According to GW (G0W0 from PBE), lead titanate (PbTiO<sub>3</sub>) [#38] has a calculated VBM–CBM gap of 3.61 eV.
At the PBEsol level, Cu2ZrP2 [P-3m1] (+1.2% uniaxial strain along [0001]) shows a calculated VBM–CBM gap of 0.00 eV.
At the HSE06@PBE level, gamma-silicon nitride shows a calculated VBM–CBM gap of 4.67 eV. As measured, Si3N4 (Fd-3m) has a band gap of 4.8 eV (cubic spinel, powder, soft X-ray absorption and emission spectroscopy).
At the optB88-vdW level, Ag<sub>2</sub>AuSn [#216] shows a calculated VBM–CBM gap of 0.00 eV.
According to PBEsol, Li2PbGeS4 [I-4] (-3% biaxial strain in the (001) plane) has a calculated VBM–CBM gap of 1.07 eV. Experimentally, unstrained Li2PbGeS4 (I-42m) has a band gap of 2.41 eV.
According to LAK, WGeSi [#38] (+2% strain along [010], no Poisson relaxation) has a calculated VBM–CBM gap of 0.00 eV.
At the HSE06@PBE level, Al<sub>4</sub>TeSe<sub>2</sub>S [#143] (-1% equibiaxial strain in (0001)) shows a calculated VBM–CBM gap of 1.86 eV.
According to HSE06, 1T-tin diselenide [#164] has a calculated VBM–CBM gap of 0.97 eV. Experimentally, it has a band gap of 1.21 eV (300 K, piezoreflectance).
According to r2SCAN, HfV<sub>2</sub>H<sub>4</sub> [#88] ((001) plane strained biaxially by -1.5%, remaining dimensions unchanged) has a calculated VBM–CBM gap of 0.00 eV.
According to LAK, tetranickel nitride (Ni<sub>4</sub>N) [#215] ((001) plane strained biaxially by +2%, remaining dimensions unchanged) has a calculated VBM–CBM gap of 0.00 eV.
At the HSE06 level, SnZrO<sub>3</sub> [#160] (-0.5% equibiaxial strain in (0001)) shows a calculated VBM–CBM gap of 3.69 eV.
According to PW91, Ba<sub>2</sub>ZrTiO<sub>6</sub> [#225] (uniaxially strained by +1% along [001]) has a calculated VBM–CBM gap of 2.33 eV. When unstrained Ba2ZrTiO6 (alloy, Pm-3m) is measured, the band gap is 3.3 eV (diffuse reflectance).
According to PBE, PdPtTe<sub>2</sub> [#164] (uniaxially strained by -1.2% along [1-100]) has a calculated VBM–CBM gap of 0.00 eV.
According to GW (G0W0 from PBE), HfZrGe<sub>2</sub>O<sub>8</sub> [#82] (-4.5% equibiaxial strain in (001)) has a calculated VBM–CBM gap of 6.27 eV.
At the PBEsol level, WMoSi4 [C2/m] (-4.5% biaxial strain in the (001) plane, other dimensions held) shows a calculated VBM–CBM gap of 0.00 eV.
According to LDA+SOC, TaZrCN [#156] (+2.4% strain along [1-100], no Poisson relaxation) has a calculated VBM–CBM gap of 0.00 eV.
At the r2SCAN0 level, InAl<sub>2</sub>Sb<sub>3</sub> [#1] (+4.5% strain along [001], no Poisson relaxation) shows a calculated VBM–CBM gap of 1.98 eV.
At the HSE06 level, Zn3Hg3S3TeSe2 [P31m] shows a calculated VBM–CBM gap of 1.19 eV.
At the HSE06@PBE level, an ultrathin sheet of In<sub>2</sub>SeS (biaxially strained in plane by -1.5%) shows a calculated VBM–CBM gap of 2.84 eV.
At the HSE06@PBE level, cesium hexafluorosilicate (Cs<sub>2</sub>SiF<sub>6</sub>) [#225] (under 2.5 GPa) shows a calculated VBM–CBM gap of 9.95 eV.
At the PBEsol level, ZrHf<sub>3</sub>O<sub>8</sub> [#21] shows a calculated VBM–CBM gap of 4.21 eV.
At the optB86b-vdW level, hexagonal gallium telluride shows a calculated VBM–CBM gap of 0.00 eV. In the lab, GaTe (P63/mmc) shows a smallest direct gap of 1.45 eV (film, optical transmission).
At the HSE06@PBE level, SnGeTe<sub>2</sub> [#8] ((100) plane strained biaxially by -1.5%, remaining dimensions unchanged) (remark: doubtful: the step to a band edge, which was taken from another method's bands, may not hold here) shows a calculated VBM–CBM gap of 0.24 eV.
According to rSCAN, KS<sub>3</sub>Cl [#160] has a calculated VBM–CBM gap of 1.61 eV.
At the HSE06 level, cubic perovskite cesium lead fluoride shows a calculated VBM–CBM gap of 3.76 eV.
According to PBEsol, Hf2GeSiTe2 [P-4m2] (+3% biaxial strain in the (001) plane, other dimensions held) has a calculated VBM–CBM gap of 0.00 eV.
According to SCAN, SiSn [#186] has a calculated VBM–CBM gap of 0.41 eV.
According to r2SCAN+rVV10, SnGe<sub>7</sub>O<sub>8</sub> [#8] has a calculated VBM–CBM gap of 1.29 eV.
At the LDA+U level, KLaHf<sub>2</sub>O<sub>6</sub> [#225] shows a calculated VBM–CBM gap of 2.74 eV.
At the B3LYP level, Al3As2Sb [I-4m2] (+2% biaxial strain in the (001) plane) shows a calculated VBM–CBM gap of 2.25 eV.
At the PBE+D3 level, AlInGa2S6 [R3] (-1.5% uniaxial strain along [11-20]) shows a calculated VBM–CBM gap of 0.78 eV.
According to HSE06+D3(BJ), zinc-blende ZnO has a calculated VBM–CBM gap of 2.36 eV. In the lab, it shows a band gap of 3.27 eV (zinc blende).